formula; symmetry; case; theory; remark; result; measured
MnPt₄Zn₃; Pmmm; -; DFT-LDA; -; "D(E) averaged from about 0.4 eV below to about 0.4 eV above EF 0.306 states/eV per atom; spin polarization near the Fermi level -1.62 %; maximum local spin moment 3.686 μB"; -
SrYNi₂Ge₄; C2; La incorporated on the Sr sublattice (La(Sr)), site fraction 1/4; PBEsol+DMFT; -; "maximum long-time d-shell magnetic moment in the paramagnetic phase 0.060 μB; maximum instantaneous local moment of a d shell 0.988 μB"; -
MnFe₃Ni(112̄0) slab; R3m; thickness t = 8.5 Å; DFT (PBEsol); doubtful; "D(E) averaged from about 0.2 eV below to about 0.2 eV above EF 1.342 states/eV per atom; spin polarization near the Fermi level -6.57 %; maximum local spin moment 3.365 μB"; -
ScAgSnS4; Imma; -; HSE06 hybrid DFT; -; electron band mass 0.23 mₑ; -
HfZr4C5; I4/mmm; (110) surface, 9.3 Å film; PET-OMat-S (machine-learned potential); -; γ_surf 1.61 J/m²; -
Ba3Ag4Sn2; C2/m; (010) surface, 7.2 Å film; DFT (PBEsol); -; E_vac − EF 3.23 eV; -
Sc₈RuCu₂; P1̄; neutral Sc self-interstitial (Scᵢ), 33-site supercell; HSE06 hybrid DFT; -; D(E) averaged from about 0.4 eV below to about 0.4 eV above EF 0.476 states/eV per atom; -
ordered In₀.₆Al₀.₄Sb₀.₂As₀.₈; Cm; -; r2SCAN meta-GGA; -; "density 5.000 g/cc; average nearest-neighbour interatomic distance 2.540 Å; lattice parameter a 14.14 Å; length of lattice vector b 4.250 Å; unit cell dimension c 10.42 Å; conventional unit cell angle β 119.6 deg"; -
CaCdCu₄O₆; Pmm2; -; SevenNet-0 (machine-learned potential); -; "polycrystalline transverse sound velocity 2.170 km s⁻¹; Debye temperature ΘD from the average sound velocity 311.5 K"; -
ordered Hg₀.₂Zn₀.₈Te(100) slab; Imm2; thickness t = 8.7 Å; DFT (PBEsol); -; ionization potential (IP) 5.14 eV; -
Rb₂PdSe₂; Immm; -; PBEsol+DMFT; -; "maximum long-time d-shell magnetic moment in the paramagnetic phase 0.020 μB; maximum instantaneous local moment of a d shell 0.771 μB"; -
BaCaBi; P4/nmm; -; r2SCAN meta-GGA; -; "D(E) averaged from about 0.4 eV below to about 0.4 eV above EF 1.142 states/eV per atom; VRH shear modulus G 12.06 GPa; Hill-averaged Young's modulus 31.17 GPa; C11 46.34 GPa; C12 16.87 GPa; C13 14.43 GPa"; -
LiAlSe₂(110) slab; I4̄2d; thickness t = 6.2 Å; r2SCAN meta-GGA; -; ionization potential (IP) 6.16 eV; -
MnIr2Al3; P4/mmm; (110) surface, 8.3 Å film; r²SCAN+rVV10; -; γ_surf 2.27 J/m²; -
MgIrAgIn; F4̄3m; Cu incorporated on the Ag sublattice (Cu(Ag)), site fraction 1/8; PET-MAD-S 1.6 (machine-learned potential); -; substitution energy 0.06 eV; -
W₂MoN₃; C2; neutral antisite W on the Mo sublattice (W(Mo)), 36-site supercell; r²SCAN+SOC; -; D(E) averaged from about 0.4 eV below to about 0.4 eV above EF 0.529 states/eV per atom; -
Cd2Hg2SSe3; P3m1; neutral Se vacancy (site 2 of 3), 32-atom cell; HISS; -; "calculated widest band gap in the vicinity of the Fermi level 1.722 eV; calculated gap between the highest occupied and lowest unoccupied levels 1.722 eV"; -
MnFe₂PdNi₂; -; (110)-oriented slab, around 7 angstroms thick, outermost manganese swapped out for platinum; r2SCAN meta-GGA; -; magnetization M 1.71 μB/atom; -
PtS₂O₈; C2/m; neutral interstitial Cu atom (Cuᵢ), 33-atom simulation cell, with respect to the elemental phases; r²SCAN+D3(BJ); -; ΔEf -0.44 eV; -
Ga₃AlN₃P; Pm; Si incorporated on the N sublattice (Si(N)) (site 1 of 3), site fraction 1/12; r²SCAN0; -; "total spin magnetic moment of the cell 0.998 μB; maximum local spin moment 0.189 μB"; -
VMo₂NbSe₈; P6̄m2; -; r²SCAN+D3(BJ); doubtful: the run may have ended in a false, metastable or unconverged electronic or spin state; "D(E) averaged from about 0.4 eV below to about 0.4 eV above EF 0.288 states/eV per atom; spin polarization near the Fermi level -0.16 %"; -
Sc3CuZn3Si2; P-62m; (10-10) surface, 16.6 Å film; r2SCAN meta-GGA; -; "average nearest-neighbour interatomic distance 2.573 Å; vertical distance between the film's topmost and bottommost nuclei 15.60 Å; min. internuclear distance 2.490 Å"; -
ZrSc5Fe4Cu2; I4/mmm; -; DFT (PBEsol); -; alloy formation enthalpy from the P4/mmm parent compounds Sc₃Fe₂Cu and Zr₃Fe₂Cu -36.90 meV atom⁻¹; -
ordered KTe₀.₅Se₁.₅; P2₁/c; Sb incorporated on the Se sublattice (Sb(Se)) (site 3 of 3), site fraction 1/12; r2SCAN meta-GGA; -; substitution energy 0.83 eV; -
ZrNbO₄F; P222₁; N incorporated on the O sublattice (N(O)) (next to 1 Nb), site fraction 1/16; r²SCAN+D3(BJ)-ATM; -; substitution energy 5.27 eV; -
ordered W₀.₅Mo₀.₅SSe; P3m1; Sb incorporated on the Se sublattice (Sb(Se)) (next to 3 W), 12.5% Sb-doped; rev-vdW-DF2; doubtful: the moment doesn't fit the electron count, so bands are partly filled on this k-mesh; "calculated widest band gap in the vicinity of the Fermi level 0.681 eV; calculated gap between the highest occupied and lowest unoccupied levels 0.000 eV"; W0.5Mo0.5SSe (alloy, P63/mmc): optical gap = 1.74 eV (nanostructure, UV-Vis absorbance)
ZrIrIn5; P4/mmm; neutral Zr vacancy, 28-atom cell; r2SCAN meta-GGA; -; "mean outward relaxation of the nearest neighbours around the defect -0.032 Å; greatest distance moved by any host atom 0.075 Å"; -
ScIr₂In; P4/mmm; neutral vacancy on the Sc sublattice (V(Sc)), 32-site supercell; DFT (PBEsol); -; D(E) averaged from about 0.4 eV below to about 0.4 eV above EF 0.437 states/eV per atom; -
Ti₅Ru₃; -; (110)-oriented slab, around 9 angstroms thick, outermost ruthenium swapped out for nickel; HISS; -; E_vac − EF 4.09 eV; -
ordered K₀.₈Na₀.₂At; R3̄m; -; HSEsol; -; "calculated direct band gap 3.595 eV; hole effective mass mh* harmonically averaged over directions 0.978 mₑ"; -
MgPd₂Cu(110) slab; Fm3̄m; thickness t = 10.7 Å; r²SCAN+SOC; doubtful: it includes the strain energy of another functional's geometry; γ_surf 1.42 J/m²; -
AlB2-type TiB₂; P6/mmm; Bi incorporated on the Ti sublattice (Bi(Ti)), site fraction 1/8; DFT (PBEsol); -; D(E) averaged from about 0.4 eV below to about 0.4 eV above EF 0.223 states/eV per atom; -